Calculated properties

PBEsol run on TaBiO4 (Cmcm) finished: volume = 14 Å³ per atom [experiment: TaBiO4 (Pnna): volume = 13.72 Å³/atom (diffraction)]
HSE06 run on ordered Mg0.5Cd0.5F2 (Cmmm, #65), +3% biaxial strain in the (010) plane finished: calculated band gap = 6.1 eV